formula	system	measured	method	volume [Å³/atom]
cubic perovskite strontium stannate	at 5 GPa	SrSnO3 (Pnma) at ambient pressure: volume 13.07 Å³/atom (diffraction)	r2SCAN	13.1